First-principles data

Q: What does PET-OMat-S (machine-learned potential) give for BaScSiH (#156) (with the lattice vectors of BaAlSiH) (remark: without LO-TO splitting)?
A: The highest zone-center phonon is 1074 cm-1.

Task: estimate the GFN1-xTB (tight binding) result for Al4PAs2Sb (Cm) (remark: without LO-TO splitting).
Answer: highest zone-center phonon 424 cm-1

Q: What does PBEsol+D3(BJ) give for CdZnAsCl (#160) (remark: without LO-TO splitting)?
A: The highest zone-center phonon is 258 cm-1.

Task: estimate the DFT (PBEsol) result for Fe$_{3}$GaN (#221) (remark: without LO-TO splitting).
Answer: highest zone-center phonon 600 cm-1

Task: estimate the DFT-LDA result for AsBN$_{2}$ (#160) (remark: without LO-TO splitting).
Answer: highest zone-center phonon 1029 cm-1

Task: estimate the SevenNet-0 (machine-learned potential) result for RuCo2PtSi4 (R-3m) (remark: doubtful: it relaxed to a cell whose proportions differ from the given one's by over 8%; without LO-TO splitting).
Answer: highest zone-center phonon 304 cm-1

Q: What does SevenNet-l3i5 (machine-learned potential) give for PbCrSi (#5) (remark: without LO-TO splitting)?
A: The highest zone-center phonon is 425 cm-1.

Q: What does DFT (PBEsol) give for GePdO$_{2}$ (#123) (remark: without LO-TO splitting)?
A: The highest zone-center phonon is 619 cm-1.

Task: estimate the MACE-MPA-0 (machine-learned potential) result for Ag$_{3}$NbO$_{4}$ (#15) (remark: without LO-TO splitting).
Answer: highest zone-center phonon 684 cm-1

Task: estimate the MACE-MPA-0 (machine-learned potential) result for LaYCu2Sb4 (P4mm) (remark: without LO-TO splitting).
Answer: highest zone-center phonon 161 cm-1

Task: estimate the DFT (PBE) result for rocksalt zirconium mononitride (#225) (remark: without LO-TO splitting).
Answer: highest zone-center phonon 475 cm-1

Task: estimate the DFT (PBEsol) result for rocksalt thulium arsenide (remark: without LO-TO splitting).
Answer: highest zone-center phonon 171 cm-1

Task: estimate the DFT (PBEsol) result for ordered CdS$_{0.5}$Se$_{0.5}$ (#115) (remark: without LO-TO splitting).
Answer: highest zone-center phonon 252 cm-1

Q: What does EAM (force field) give for CoPtNi (#156) (remark: without LO-TO splitting)?
A: The highest zone-center phonon is 278 cm-1.

Task: estimate the DFT (PBEsol) result for Heusler Co$_{2}$MnGa (#225) (remark: without LO-TO splitting).
Answer: highest zone-center phonon 270 cm-1
Experimentally, Co2MnGa (Fm-3m) has a highest zone-centre phonon of 260 cm⁻¹ (film, room-temperature infrared reflectance and transmittance).

Q: What does DFT (PBE) give for ordered Si$_{0.5}$Ge$_{0.5}$ (#8) ((010) plane strained biaxially by +0.8%) (remark: without LO-TO splitting)?
A: The highest zone-center phonon is 459 cm-1.
In experiments on Si0.5Ge0.5 (diamond-type random alloy, Fd-3m), the highest zone-centre phonon is 490 cm⁻¹ (film, 300 K, Raman scattering).